Calculated properties

crystal	symmetry	theory	result	observed
Ag2 Mg3 Zn9	Immm, No. 71	DFT (r2SCAN)	nearest neighbours (Zn–Zn) 2.50 Å; nearest neighbours (Ag–Zn) 2.68 Å; nearest neighbours (Mg–Zn) 2.82 Å	-
C$_{22}$H$_{24}$CdCl$_{2}$N$_{8}$O$_{2}$S$_{2}$	P$\bar{1}$, No. 2	r2SCAN+rVV10	quadrupole coupling size (Cl) 14.4 MHz; highest NQR line (Cl) 7.42 MHz	-
Mo1 S3 Te1 W1	P3m1, No. 156	r2SCAN+rVV10	permittivity at 633 nm (ε1) 17; permittivity at 633 nm (ε2) 7.8	-
Sb1 Sr1	P$\bar{6}$2m, No. 189	r2SCAN+rVV10	mean Bader basin volume (Sr) 22.1 Å³; mean Bader basin volume (Sb) 52.0 Å³	-
Y2CrFe	R3m	DFT (r2SCAN)	formation energy 0.22 eV/atom	-
CuNiI4	C2	r2SCAN+U+rVV10	energy above hull 112 meV/atom; density 5.10 g/cm³; formation energy with spin-orbit coupling -0.107 eV/atom	-
Y4MgRh5	P4/mmm	DFT (r2SCAN)	plasma frequency 4.23 eV; rms Fermi velocity 6.39 ×10⁵ m/s; resistivity times mean free path 19.0 ×10⁻¹⁶ Ω m²; lowest plasma frequency 4.03 eV; highest plasma frequency 4.60 eV; resistivity times mean free path along best axis 17.5 ×10⁻¹⁶ Ω m²	-
F3 O2 Os1	Pc, No. 7	r2SCAN+rVV10	volume 12.8 Å³/atom	volume 13.50 Å³/atom (133 K, diffraction)
Fe2 Li3 Na1 O24 P6 Ti2	R3, No. 146	r2SCAN+U	nearest neighbours (P–O) 1.52 Å; nearest neighbours (Ti–O) 1.87 Å; nearest neighbours (Fe–O) 1.96 Å; nearest neighbours (Li–O) 1.99 Å; nearest neighbours (Na–O) 2.49 Å	-
Ag2 Sc1 Y3	P4/mmm, No. 123	DFT (r2SCAN)	mean Bader charge (Y) 1.23 e; mean Bader charge (Ag) -1.69 e	-
La2 O6 Pd1 Pt1	C2/m, No. 12	DFT (r2SCAN)	energy above hull 58 meV/atom; cohesive energy 5.66 eV/atom; density 8.27 g/cm³; formation energy with spin-orbit coupling -2.201 eV/atom	-
Pb2 S8 Zr3	C2/m, No. 12	hybrid DFT (HSE06)	computed least direct gap 2.02 eV; computed band gap with spin-orbit coupling 1.63 eV; computed least direct gap with spin-orbit coupling 1.96 eV	-